Experimentally, Ni2MnGa (Fm-3m) has a formation enthalpy of -119.2 kJ/mol (298 K, direct reaction calorimetry). PET-OMat-S (machine-learned potential) predicts that Ni2MnGa [I4/mmm] has an enthalpy of formation of -0.31 eV atom⁻¹.